Within GGA-PBEsol, GaBP2 in P-4m2, #115 (under biaxial strain of -1.5% in the (001) plane) is found to have a K0 of 127 GPa.
Within GGA-PBEsol, ordered Ba0.25Sr0.75Te in Pm-3m, #221 is found to have a K0 of 35 GPa.
Ru2CaGe2 in I4/mmm, #139 was studied in PET-OMAD-S (machine-learned potential), where its K0 equals 109 GPa.
Within GGA-PBEsol, GaSb (external pressure of 2 GPa) is found to have a K0 of 62 GPa. Experiment gives GaSb (F-43m) at ambient pressure a bulk modulus of 56.2 GPa (300 K, from elastic constants).